compound	symmetry	case	theory	remark	result	expt.
In$_2$Ga$_6$AsSe$_7$	P1	pair in the middle configuration	rVV10	doubtful	total magnetic moment per cell 0.107 μB; largest on-site spin moment 0.034 μB	-
Y$_3$Pd$_{12}$In	P4/mmm	-	DFT (r2SCAN)	-	a 4.081 Å; c 16.22 Å	-
NaAlSe$_2$	C2/m	-	DFT-PBEsol	-	conduction-band effective mass 0.27 m0	-
GaAl$_2$AsSb$_2$	P3m1	Zn$_{Al}$ (site 1 of 4), site fraction 1/16	SCAN+rVV10	-	calculated E$_{gap}$ (HOMO-LUMO) 0.000 eV	-
In$_2$GaSe$_2$S	P3m1	neutral V$_{Ga}$ (site 1 of 2), 36-atom supercell, referenced to the pure elements	MACE-MPA-0+D3(BJ) (machine-learned potential)	-	formation enthalpy 1.79 eV	-
TaCo$_4$Al$_3$(100)	I4/mmm	film thickness 8.2 Å	PET-OMat-S (machine-learned potential)	-	surface energy per unit area 1.95 J/m^2	-
Zr4AuN3	P63/mmc, #194	neutral N vacancy (site 2 of 2), 48-atom cell, from the pure elements	r²SCAN+SOC	doubtful: it includes the strain energy of another functional's geometry	formation enthalpy 3.97 eV	-
KClF$_2$(11-20)	R-3m	film thickness 10.8 Å	DFT (LDA)	-	ionisation energy 6.37 eV	-
Sb2Se2Te	R3m	Ga substituting for Sb (next to 6 Se), 1 in 14	DFT (LDA)	doubtful: it includes the strain energy of another functional's geometry	substitutional energy -0.10 eV	-
Ca$_3$Al$_2$Ge$_4$(110)	C2/m	film thickness 11.5 Å	DFT (r2SCAN)	-	surface energy per unit area 0.87 J/m^2	-
CaYPt$_2$	Fm-3m	Au$_{Pt}$, site fraction 1/16	DFT (r2SCAN)	doubtful	substitutional energy 0.60 eV	-
LaPd$_2$SbP	Cmme	Cu$_{Pd}$ (5-fold site), site fraction 1/12	DFT-PBEsol	-	electronic DOS in a window of about ±0.4 eV centered on the Fermi energy 0.399 states/eV per atom	-
Ti$_2$Rh(110)	I4/mmm	film thickness 4.3 Å	HISS	doubtful: it includes the strain energy of another functional's geometry	surface energy per unit area 2.38 J/m^2	-
RhCoCuAl$_3$(010)	Amm2	film thickness 8.3 Å	hybrid DFT (HSE06)	doubtful: it includes the strain energy of another functional's geometry	surface energy per unit area 1.53 J/m^2	-
HgIn$_4$Sb$_4$Te	Cm	-	SCAN	-	calculated bandgap 0.00 eV	-
Ba$_2$WO$_5$	Pnma	Pb$_{W}$, site fraction 1/4	DFT (r2SCAN)	-	calculated largest gap near E$_F$ 1.934 eV; calculated E$_{gap}$ (HOMO-LUMO) 1.934 eV	undoped Ba2WO5 (Pnma): band gap = 3.9 eV (powder, UV-vis diffuse reflectance)
HfZrSe6	P-1	-	HSE06+D3	-	mean Zr–neighbor distance (8 nearest neighbors) 2.766 Å	-
Ga$_3$As$_2$Sb	P2$_1$	In$_{Ga}$ (site 1 of 3), site fraction 1/12	hybrid DFT (HSE06)	-	calculated largest gap near E$_F$ 0.769 eV; calculated E$_{gap}$ (HOMO-LUMO) 0.769 eV	-
calcite-type FeBO$_3$	-	-	mTASK	-	largest on-site spin moment 4.319 μB	ordered moment = 4.7 μB (for Fe, at 77 K)
Ni3AuSb8	R-3	neutral Ni-on-Sb antisite (next to 3 Ni and 1 Sb), 48-atom cell	BEEF-vdW	-	electronic DOS in a window of about ±0.4 eV centered on the Fermi energy 0.469 states/eV per atom	-
chalcopyrite-type ZnGeP$_2$	-	Ti$_{Ge}$, site fraction 1/8	r²SCAN+D3(BJ)-ATM	-	calculated largest gap near E$_F$ 0.988 eV; calculated E$_{gap}$ (HOMO-LUMO) 0.988 eV	undoped ZnGeP2 (chalcopyrite, I-42d): band gap = 2.2 eV (0 K, direct)
Mn$_2$Co$_4$AlSn	C2/m	-	DFT-PBEsol	-	cell volume per atom 12.0 Å³ per atom	-
chalcopyrite MgSnSb$_2$(110)	-	film thickness 4.6 Å	DFT (LDA)	-	ionisation energy 5.19 eV	-
YTi$_6$Sn$_4$(10-11)	R-3m	film thickness 14.5 Å	DFT (r2SCAN)	-	surface energy per unit area 1.66 J/m^2	-
YTaN$_2$O(010)	Pmc2$_1$	film thickness 18.4 Å	hybrid DFT (HSE06)	-	surface energy per unit area 0.87 J/m^2	-
Ta3V3Pt2	R32	-	MACE-MPA-0 (machine-learned potential)	-	transverse sound velocity v$_t$ of the polycrystalline aggregate 2.666 km/s; θ$_D$^el 353.6 K	-
MgLa$_4$N	P-1	O$_{N}$, site fraction 1/6	DFT (r2SCAN)	-	a 6.473 Å; lattice constant b 7.087 Å; c 8.366 Å; mean dopant–neighbour distance over the 6 closest atoms 2.593 Å; atomic volume change ΔΩ/Ω$_0$ -0.395 %	-
Sn$_2$Sb$_2$Se$_5$	P-3m1	Si$_{Sb}$, site fraction 1/8	r²SCAN+rVV10	-	a 4.082 Å; c 16.53 Å; mean dopant–neighbour distance over the 6 closest atoms 2.781 Å; atomic volume change ΔΩ/Ω$_0$ -1.991 %	-
Co$_5$Si$_3$	P6$_3$/mcm	neutral V$_{Co}$ (8-fold site), 32-atom host supercell, Co-rich regime	DFT (r2SCAN)	doubtful	formation enthalpy 0.21 eV	-
KTlCdSnTe$_4$(010)	I222	film thickness 12.6 Å	DFT (r2SCAN)	-	surface energy per unit area 0.18 J/m^2	-
ZrNbAlC	P-3m1	Ge$_{Al}$, site fraction 1/8	r²SCAN+SOC	-	electronic DOS in a window of about ±0.4 eV centered on the Fermi energy 0.361 states/eV per atom	-
Sn$_5$Ge$_3$Si$_4$	Pm	Ga$_{Si}$ (next to 2 Ge and 2 Si), site fraction 1/8	DFT (r2SCAN)	-	substitutional energy -0.32 eV	-